Formula, Symmetry, System, Theory, Result, measured
Fe3Si, Fm-3m, "Mo substituting for Fe (next to 4 Fe and 4 Si), 8.33% Mo", DFT (PBEsol), length of lattice vector a 5.585 Å; average bond length at the dopant site (8 nearest neighbors) 2.483 Å; volumetric strain based on volume per atom 3.088 %, -
ordered Si0.5Ge0.5, Amm2, at a (10-10) biaxial strain of +1.5%, DFT (PBEsol), length of lattice vector a 13.06 Å; lattice parameter b 3.981 Å; c lattice constant 6.744 Å, -
LiRuPb2O6, P21/c, -, r2SCAN meta-GGA, length of lattice vector a 5.457 Å; lattice parameter b 5.565 Å; c lattice constant 9.552 Å, -
CeCuOS, P4/nmm, -, DFT (PBEsol), length of lattice vector a 3.838 Å; c lattice constant 8.327 Å; mass density 6.815 g/cc; mean nearest-neighbour (NN) spacing 2.338 Å; closest atom–atom distance 2.303 Å, "a = 3.923, c = 8.348 Å (diffraction)"
Ag2HgSiS2Se2, Fmm2, -, r2SCAN meta-GGA, length of lattice vector a 8.021 Å; lattice parameter b 8.212 Å; c lattice constant 11.72 Å, -
Ta2NbV3N6, P-6, -, r2SCAN meta-GGA, length of lattice vector a 5.058 Å; c lattice constant 5.659 Å, -
InGa5As3Sb3, Cm, "Hg_Ga (site 4 of 5), 10% Hg substitution", r2SCAN meta-GGA, length of lattice vector a 21.99 Å; lattice parameter b 4.194 Å; c lattice constant 7.427 Å; average bond length at the dopant site (4 nearest neighbors) 2.707 Å; volumetric strain based on volume per atom 1.235 %, -
alpha-PbO2, -, -, r2SCAN meta-GGA, length of lattice vector a 5.046 Å; lattice parameter b 5.948 Å; c lattice constant 5.482 Å, "a = 4.947, b = 5.951, c = 5.497 Å (diffraction, on the paper's own axes)"
ordered In0.4Ga0.4Al0.2As, I-4m2, -, r2SCAN meta-GGA, length of lattice vector a 4.124 Å; c lattice constant 29.34 Å, -
mitrofanovite Pt3Te4, R-3m, "Ti_Pt (next to 6 Te), 1-in-12 replacement", r2SCAN meta-GGA, length of lattice vector a 3.994 Å; c lattice constant 38.06 Å; average bond length at the dopant site (6 nearest neighbors) 2.781 Å; volumetric strain based on volume per atom 2.215 %, -
ScAgSnS3, Cmcm, -, DFT (PBEsol), length of lattice vector a 3.730 Å; lattice parameter b 13.69 Å; c lattice constant 10.09 Å; mass density 4.739 g/cc; mean nearest-neighbour (NN) spacing 2.484 Å; closest atom–atom distance 2.374 Å, -
orthorhombic BeSiN2, Pna21, "Co substituting for Be, 1 in 8", HSE06 hybrid DFT, length of lattice vector a 5.007 Å; lattice parameter b 5.800 Å; c lattice constant 4.705 Å; average bond length at the dopant site (4 nearest neighbors) 1.964 Å; volumetric strain based on volume per atom 3.134 %, -
SrMg2Ir4Si4, I-42m, "Ge_Si, 1-in-12 replacement", DFT (PBEsol), length of lattice vector a 6.979 Å; c lattice constant 8.054 Å; average bond length at the dopant site (4 nearest neighbors) 2.459 Å; volumetric strain based on volume per atom 0.493 %, -
B3 BeS, -, -, HSE06 hybrid DFT, length of lattice vector a 4.853 Å, "a = 4.865 Å (sphalerite, 298 K)"
Ta2NbSi2, P4/mbm, -, r2SCAN meta-GGA, length of lattice vector a 6.699 Å; c lattice constant 3.507 Å, -
In4AlPSb4, Cm, "Cd substituting for In (site 2 of 4), 1 in 12", r2SCAN meta-GGA, length of lattice vector a 14.81 Å; lattice parameter b 4.475 Å; c lattice constant 10.96 Å; average bond length at the dopant site (4 nearest neighbors) 2.728 Å; volumetric strain based on volume per atom -0.294 %, -
P2Se, P21/m, "Sb substituting for Se, 1 in 8", r²SCAN+D3(BJ), length of lattice vector a 5.230 Å; lattice parameter b 3.408 Å; c lattice constant 7.492 Å; average bond length at the dopant site (2 nearest neighbors) 2.555 Å; volumetric strain based on volume per atom 0.567 %, -
ScPd, -, "(110) slab, ~9 Å thick", DFT (PBEsol), length of lattice vector a 4.444 Å; lattice parameter b 5.178 Å; mean nearest-neighbour (NN) spacing 2.668 Å; thickness between the outermost atoms 8.172 Å, -
ScPd14Ag, P4/mmm, -, r2SCAN meta-GGA, length of lattice vector a 5.556 Å; c lattice constant 7.893 Å, -
blue gold (AuIn2), -, "vanadium-on-Au substitution, 1-in-8 replacement", r2SCAN meta-GGA, length of lattice vector a 6.576 Å; average bond length at the dopant site (8 nearest neighbors) 2.831 Å; volumetric strain based on volume per atom 0.103 %, -
Ag2Cu, P-3m1, "Li_Ag (site 1 of 3), 1-in-24 replacement", r2SCAN meta-GGA, length of lattice vector a 2.824 Å; c lattice constant 20.05 Å; average bond length at the dopant site (12 nearest neighbors) 2.854 Å; volumetric strain based on volume per atom -0.572 %, -
Ba2VN3, Cmcm, -, r2SCAN meta-GGA, length of lattice vector a 12.03 Å; lattice parameter b 6.501 Å; c lattice constant 5.849 Å, -
ZnIn2TiO6, R3, "N_O (3-fold site), 1-in-24 replacement", r2SCAN meta-GGA, length of lattice vector a 5.322 Å; c lattice constant 14.21 Å; d_avg (doped site to nearest atom) 1.988 Å; volumetric strain based on volume per atom 0.569 %, -
6R-TaS2, R3m, -, r²SCAN+D3(BJ), length of lattice vector a 3.342 Å; c lattice constant 35.75 Å, a = 3.34 Å (6R)